Calculated properties

| Compound | Symmetry | System | Method | Result | experiment |
|---|---|---|---|---|---|
| epsilon-Ti2N | P42/mnm | - | PBEsol | ρ(300 K) 20.2 μΩ cm | - |
| Na4NiO4 (sodium nickel oxide) | P-1 | - | r²SCAN+U, Reuss's bound at 300 K | bulk modulus at 300 K (Reuss average, r2SCAN+U) 52.2 GPa | - |
| cadmium(II) selenide | F-43m | temperature: 300 | Boltzmann equation in PET-MAD, on a structure that the potential relaxed and DFT didn't | relative coherence contribution to the lattice thermal conductivity at 300 K (BTE, machine-learned potential) 2.12 %; relative contribution of four-phonon processes to the scattering of heat-carrying modes at 300 K, from the Boltzmann transport equation with a machine-learned potential 44.8 %; phonon mean free path at 50% cumulative lattice thermal conductivity at 300 K (BTE, machine-learning potential) 282.8 nm; 300 K lattice thermal conductivity (LTC) along a from the Peierls–Boltzmann equation using a machine-learned potential 9.61 W/(m·K); MLIP-BTE κ_l ∥ b at 300 K 9.61 W/(m·K); κ_L along c at 300 K (MLIP-BTE) 9.61 W/(m·K) | CdSe (hexagonal, P63mc): thermal conductivity = 6.9 W/(m K) (single crystal, along c); CdSe (hexagonal, point group 6mm, P63mc): thermal conductivity = 6.2 W/(m K) (single crystal, in the basal plane, 293 K) |
| CdBe3Se4 (cadmium beryllium selenide) | R3m | - | HSE06 | theoretical minimum vertical gap between the valence and conduction bands 2.51 eV | - |
| Ni3PtSi4 (nickel platinum silicide) | P2_1/m | (210)-oriented surface, non-spin-polarized | r2SCAN | work function 5.19 eV | - |
| Y-Pd-Al compound Y2Pd7Al12 | P-6 | - | r²SCAN, intrinsic part, bands filled at 300 K | unconventional spin Hall conductivity (r²SCAN, spin polarisation along the spin flow) 315 ħ/e S/cm; spin Hall conductivity σ_SH from the r2SCAN meta-GGA 19 ħ/e S/cm | - |
| Fe7Ge (iron germanide) | Fm-3m | (311)-oriented surface | r2SCAN | surface energy 2.22 J m⁻² | - |
| InPO4 | Pnma | - | HSE06 | total magnetic moment per atom 0.00 μB/atom | - |
| (102) defect chalcopyrite cadmium indium telluride surface | I-4 | - | r²SCAN+rVV10 | surface energy 0.49 J m⁻² | - |
| RbHf2Se6 | Immm | (013) surface | r²SCAN+rVV10 | surface energy 0.38 J m⁻² | - |
| In3CuP2S2 | Fmm2 | temperature: 600, bands: hse06, carriers: electrons, doping: 19 | r²SCAN's bands fitted to HSE06's (with spin-orbit coupling) | electronic band gap used (HSE06 hybrid functional, spin-orbit effects included) 0.98 eV | - |
| KGdO2 | R-3m | - | HSE06 | theoretical minimum vertical gap between the valence and conduction bands 5.41 eV | - |
| La11Ir4In9 | Cmmm | - | r2SCAN | compression modulus 56 GPa | - |
| hafnium dioxide | Pbcn | - | r²SCAN+rVV10 | modulus of rigidity 80 GPa; Young modulus 210 GPa | HfO2 (P21/c): shear modulus = 109.2 GPa (powder, sonic resonance at room temperature); HfO2 (phase not stated): Young's modulus = 220 GPa |
| Sc4RhIn | F-43m | - | PBEsol | modulus of rigidity 34 GPa; Young modulus 89 GPa | - |
| zinc titanium nitride | Pna2_1 | - | G₀W₀@r²SCAN (with r²SCAN's spin-orbit coupling added) | theoretical min. direct gap (G0W0, incl. SOC) 4.10 eV; theoretical direct QP gap minus fundamental QP gap (G_0W_0, SOC included) 0.44 eV | - |